Crystal	Space group	Case	Theory	Remark	Result	expt.
TiTaAuC	R3m	-	PBEsol	-	elastic Debye temperature 340.0 K	-
Sn2SiGeSe6	R3	-	LDA	-	computed band gap 0.00 eV	-
Co₄NiTa	F4̄3m, No. 216	-	MACE-MPA-0 (machine-learned potential)	-	energy of formation -0.10 eV/atom	-
CoC₂N₂S₂	C2/m, No. 12	under 2 GPa pressure	optB88-vdW+U	-	volume 15.1 Å³/atom	CoC2N2S2 (C2/m) at ambient pressure: volume = 16.55 Å³/atom (2 K, diffraction)
Fe3Al	Fm-3m	+2% biaxial strain in the (001) plane, other dimensions held	PBEsol	-	net moment 1.49 μB/atom	unstrained Fe3Al (Fm-3m): saturation moment per atom = 1.3 μB
CaPt3B	P4mm	-	r2SCAN	-	volume 15.7 Å³/atom	-
AgRh₃	Cmmm, No. 65	-	PBEsol	-	energy of formation 0.25 eV/atom	-
ordered Ba₀.₇₅Sr₀.₂₅	P6̄m2, No. 187	-	HSE06	doubtful	mean Fermi velocity 2.086 10⁵ m/s	-
LiAg3TiSe2S2	Cmm2	-	PBEsol	doubtful	mean electron mass 1.58 m_e	-
Xe	P6₃/mmc, No. 194	under 1.5 GPa pressure	LDA	-	volume 43.3 Å³/atom	-
ZnIrSr	P6̄m2, No. 187	-	PET-OMat-S (machine-learned potential)	-	lowest optical phonon at the zone centre (negative if imaginary) 95.61 cm⁻¹	-
CuF	I4/mmm, No. 139	-	HSE06	-	net moment 0.00 μB/atom	-
Sn₅PbSe₆	C2/m, No. 12	+2.4% shear deformation between [001] and [010]	PBEsol	-	energy relative to the unstrained cell 1.621 meV/atom; shear stress 0.812 GPa	-
InLaF₆	Fm3̄m, No. 225	(001) biaxial strain, ε = +2%	PBEsol	-	lowest optical phonon at the zone centre (negative if imaginary) 54.27 cm⁻¹; mean electronic relative permittivity 2.070; long-wavelength refractive index (mean over directions) 1.439; birefringence (extraordinary less ordinary index) -0.002	-
SnRbSb	R3m, No. 160	-	HSE06	-	mean electron mass 0.08 m_e	-
Co₃Si	Fm3̄m, No. 225	-	MACE-MPA-0 (machine-learned potential)	-	volume 10.8 Å³/atom	-